Calculations on titanium cobalt nickel silicide (Ti$_2$CoNiSi$_2$) in R3m (under biaxial strain of +1% in the (0001) plane) with DFT (r2SCAN) yield a cell volume per atom of 14.6 Å^3/atom.
With DFT (r2SCAN), we obtain for gold tin antimonide (AuSnSb) in P$\bar{4}$3m (remark: doubtful) a D(E) averaged from about 0.4 eV below to about 0.4 eV above E$_F$ of 0.329 states/eV per atom.
With AM05, we obtain for Cs2InSb in P21/m (+1% uniaxial strain along [010], other dimensions held) (remark: doubtful) an electron effective mass of 0.61 m_0.
With DFT (r2SCAN), we obtain for γ-Ni$_3$Mo (under biaxial strain of +2.4% in the (001) plane) a D(E) averaged from about 0.2 eV below to about 0.2 eV above E$_F$ of 0.807 states/eV per atom, an E$_{strain}$ of 17.00 meV/atom and an average in-plane stress (σ$_{xx}$ + σ$_{yy}$)/2 (tensile > 0) of 9.508 GPa.
With DFT (r2SCAN), we obtain for strontium sulfide (SrS$_3$) in Aea2 (under biaxial strain of -1.2% in the (001) plane) a cell volume per atom of 24.9 Å^3/atom.
Calculations on C$_{34}$H$_{24}$S$_2$ in C2/c with rVV10 yield a calculated minimum direct energy gap of 0.831 eV.
With PET-OMat-S (machine-learned potential), we obtain for the Co-Pd-Ni compound CoPdNi$_4$ in C2/m (-3% [100] uniaxial strain) a cell volume per atom of 11.6 Å^3/atom.
Calculations on tantalum selenide (Ta$_2$Se$_3$) in P2$_1$/m (under biaxial strain of +0.75% in the (100) plane) with hybrid DFT (HSE06) yield a calculated band gap of 0.00 eV.
With DFT (r2SCAN), we obtain for bilayer nickelate Ni$_2$La$_3$O$_6$ (under 4 GPa pressure) a cell volume per atom of 13.4 Å^3/atom. Experimentally, Ni2La3O6 (I4/mmm) at ambient pressure has a volume of 13.83 Å³/atom (298 K, diffraction).
Calculations on La2Si2O7 in C2/m with hybrid DFT (HSE06) yield a calculated band gap of 6.27 eV.
Calculations on zirconium iron arsenide (Zr$_2$FeAs$_2$) in P6$_3$/mmc with SevenNet-l3i5 (machine-learned potential) (remark: doubtful: it relaxed to a cell whose proportions differ from the given one's by over 8%) yield a K$_0$ of 143 GPa.
With r2SCAN+D3(BJ), we obtain for C$_6$F$_{15}$P in R$\bar{3}$ (under 1.5 GPa pressure) a cell volume per atom of 11.3 Å^3/atom. Measurements on C6F15P (R-3) at ambient pressure find a volume of 12.85 Å³/atom (100 K, diffraction).
Calculations on Sn$_4$Cd$_4$PNAs$_6$ in P1 (in the unit cell of Zn$_4$Sn$_4$PNAs$_6$) with hybrid DFT (HSE06) (remark: doubtful: the k-points may have missed a band edge, or a crossing of bands) yield a calculated minimum direct energy gap of 0.243 eV.
With PET-MAD-S 1.6 (machine-learned potential), we obtain for LiMgIr4Sn4 in Pmm2 (+0.75% biaxial strain in the (001) plane) a cell volume per atom of 18.6 Å^3/atom.
With SevenNet-0+D3(BJ) (machine-learned potential), we obtain for yttrium tantalum oxide (YTaO$_4$) in P2$_1$ a formation energy per atom of -3.27 eV atom⁻¹. As measured, YTaO4 (M' monoclinic, P2/c) has a formation enthalpy of -2067 kJ/mol, or -3.571 eV/atom (powder, 298 K, oxide melt solution calorimetry with literature oxide enthalpies).
Calculations on Ca5B3O9F in Cm with PET-OMat-S (machine-learned potential) yield a cell volume per atom of 13.0 Å^3/atom. In experiments on it, the volume is 12.59 Å³/atom (diffraction).
With DFT (r2SCAN), we obtain for the Fe-Al compound Fe$_7$Al in I4/mmm (remark: doubtful) a cell volume per atom of 11.9 Å^3/atom.
Calculations on Co2PtSiO4 in Fmm2 with PET-OMat-S (machine-learned potential) yield a cell volume per atom of 12.5 Å^3/atom.
Calculations on Mg$_3$Si$_2$GeP$_6$ in C2 with DFT (r2SCAN) yield a mean bond length between the Mg site and its 4 nearest neighbours of 2.499 Å.
Calculations on the La-Cu-Au-Sn compound LaCuAuSn$_2$ in I$\bar{4}$m2 with vdW-DF-cx yield a formation energy per atom of -0.46 eV atom⁻¹.
Calculations on orthorhombic CdP$_2$ (under biaxial strain of -1% in the (100) plane) with hybrid DFT (HSE06) yield an electron effective mass of 0.48 m_0.
Calculations on Sr$_2$Cs$_2$PAs in P4mm (under biaxial strain of -2.25% in the (001) plane) with PBE0 yield a calculated band gap of 2.59 eV.
With DD-r2SCANH, we obtain for Al$_2$BAs$_3$ in Imm2 (+1.5% shear, axes [001] and [100]) a calculated minimum direct energy gap of 1.813 eV.
With DD-r2SCANH, we obtain for N$_3$Cl in Cmc2$_1$ (under 4 GPa pressure) a calculated minimum direct energy gap of 4.830 eV.
Calculations on In$_4$S$_2$Se$_3$Te in Pm (under 3 GPa pressure) with r2SCAN+D3(BJ) yield a cell volume per atom of 24.5 Å^3/atom.
Calculations on GaAl5SbAs5 in Pmm2 with hybrid DFT (HSE06) yield a longest Al bond length in the first coordination shell of 2.608 Å.
With QSGW, we obtain for ScSrBaSbO$_6$ in R3 a calculated band gap of 7.14 eV.
Calculations on ZnV2O6 in C2 (-2% uniaxial strain along [100]) with DFT (PBEsol) yield an E$_{strain}$ of 0.643 meV/atom.
With DFT (PBEsol), we obtain for the Hf-Mn-Pd compound HfMnPd$_6$ in P4/mmm a cell volume per atom of 14.9 Å^3/atom.
Calculations on the Cu-Sn compound Cu$_6$Sn in R$\bar{3}$m with r2SCAN-L yield a cell volume per atom of 13.3 Å^3/atom.
Calculations on lanthanum tin selenide (La$_4$SnSe$_3$) in I4/mmm (-0.75% [110] uniaxial strain) with DFT (r2SCAN) yield a D(E) averaged from about 0.2 eV below to about 0.2 eV above E$_F$ of 0.426 states/eV per atom, an E$_{strain}$ of 0.425 meV/atom and a uniaxial stress (tension positive) of -0.564 GPa.
Calculations on rock-salt CdTe with SCAN yield a cell volume per atom of 27.9 Å^3/atom. Measurements on CdTe (F-43m) find a volume of 34.01 Å³/atom (diffraction).